| crystal | space group | system | method | remark | result | experiment |
|---|---|---|---|---|---|---|
| Zr2Co2In | P4/mbm | +3% uniaxial strain along [100], other dimensions held | PBEsol | - | avg. NN distance rNN 2.657 Å; minimum distance from Zr to its nearest neighbors 2.650 Å; largest Zr–ligand distance in the first coordination shell 2.719 Å | - |
| orthorhombic CoZn2Al4 | Cmcm | - | PBE | - | average volume per atom 15.1 Å3/atom | - |
| beta-NaHSO4 | - | - | SCAN | doubtful | hole effective mass mh* harmonically averaged over directions 8.232 m0 | - |
| Ba4PbZr5O15 | P4/mmm | - | PBE | doubtful | average electron effective mass 0.58 m0 | - |
| tetragonal LaTaO4 | P-4m2 | lattice parameters set to LuTaO4 values | r2SCAN | - | average electron effective mass 0.76 m0 | - |
| Mg3Cd3Sb4 | P-42m | at 6 GPa | PBEsol | - | cell parameter a 6.480 Å; c-axis length 6.262 Å; ρ 5.665 g/cm³; avg. NN distance rNN 2.762 Å | - |
| SrRh2 | Fd-3m | - | r2SCAN | - | average volume per atom 19.0 Å3/atom | - |
| tetragonal MgCdPb2O4 | P4mm | at p = 2 GPa | LDA | - | calculated bandgap energy 0.96 eV | - |
| orthorhombic CuAlTe2 | Amm2 | - | SevenNet-0 (machine-learned potential) | doubtful: it includes the strain energy of another functional's geometry | formation energy from the elements -0.10 eV/atom | - |
| zinc-blende InP | F-43m | biaxial ε∥ = -3%, (001) plane | RPBE | - | energy difference ΔE with respect to the unstrained lattice 13.32 meV atom⁻¹; direction-averaged in-plane stress σip (positive for tension) -2.684 GPa | - |
| rhombohedral Bi2Te2Se | R-3m | - | GFN1-xTB (tight binding) | - | average volume per atom 28.4 Å3/atom | - |
| NaMg14Nb | P-6m2 | +3% biaxial strain in the (11-20) plane | PBEsol | doubtful | energy difference ΔE with respect to the unstrained lattice 7.976 meV atom⁻¹ | - |
| trigonal MnRuCo2Pb2 | P-3m1 | +1.5% uniaxial deformation along [1-100], cell otherwise fixed | revPBE | - | magnetic moment per atom 0.95 Bohr magnetons per atom | - |
| monoclinic Sr5Mo5Si6 | Cm | - | PBEsol | - | cell parameter a 10.71 Å; b 12.82 Å; c-axis length 7.481 Å; ρ 4.867 g/cm³; avg. NN distance rNN 2.605 Å; β (conventional cell) 133.8 ° | - |
| cubic CdV2O6 | Fm-3m | at p = 15 GPa | LDA | - | average volume per atom 10.4 Å3/atom | CdV2O6 (C2/m) at ambient pressure: volume 12.01 Å³/atom (diffraction) |
| rhombohedral PbGeF2I2 | R-3m | - | rev-vdW-DF2 | - | average volume per atom 25.7 Å3/atom | - |
| CdV2P4O14 | P-1 | - | PBE | doubtful: the gap is so narrow that the bands may be crossed or inverted | calculated bandgap energy 0.11 eV | - |
| orthorhombic PdSbI | Pca2_1 | biaxial ε∥ = -4.5%, (001) plane | PBE+D3(BJ) | - | calculated bandgap energy 0.00 eV | - |
| hcp Cu | - | biaxial ε∥ = +0.8%, (0001) plane | SevenNet-0 (machine-learned potential) | - | energy difference ΔE with respect to the unstrained lattice 0.948 meV atom⁻¹; direction-averaged in-plane stress σip (positive for tension) 1.596 GPa | - |
| monoclinic W3Mo5 | C2 | biaxial ε∥ = +2.4%, (001) plane | PBEsol | - | average volume per atom 15.9 Å3/atom | - |
| MgZnAs2O7 | C2/m | C2 order with 67% unlike pairs | PBEsol | doubtful: the cells may differ in a second way, such as a distortion that only some of them made, so their differences needn't come from the stated change | ρ 4.500 g/cm³; avg. NN distance rNN 1.765 Å | - |
| B2 MgY | Pm-3m | - | SevenNet-l3i5 (machine-learned potential) | - | average volume per atom 27.5 Å3/atom | volume 27.20 Å³/atom (diffraction) |
| monoclinic Ti3NbO8 | P2/m | under biaxial strain of +3% in the (100) plane, other dimensions fixed | SevenNet-l3i5 (machine-learned potential) | - | energy difference ΔE with respect to the unstrained lattice 25.46 meV atom⁻¹; direction-averaged in-plane stress σip (positive for tension) 11.23 GPa | - |
| orthorhombic Al4P3As | Amm2 | - | HSE06@PBE | doubtful: the step to a band edge, which was taken from another method's bands, may not hold here | calculated bandgap energy 2.06 eV | - |